First-principles data

When rhombohedral N$_{8}$Si$_{3}$Zr$_{3}$ (R3) (-2.4% equibiaxial strain in (0001)) is calculated with PBEsol, the volume is 11.2 Å³/atom.
As measured, unstrained Sb (R-3m) has a volume of 29.96 Å³/atom (4 K, diffraction). We ran PBE on gray antimony (Sb) (-0.5% strain applied along the [11$\bar{2}$0] axis) and found that its volume is 32.7 Å³/atom.
When rhombohedral AlInO$_{3}$ (R32) is calculated with MACE-MPA-0+D3(BJ) (machine-learned potential), the volume is 10.7 Å³/atom.
When AlYBi2O6 (P4/mmm) is calculated with CHGNet 0.3.0 (machine-learned potential), the volume is 13.7 Å³/atom.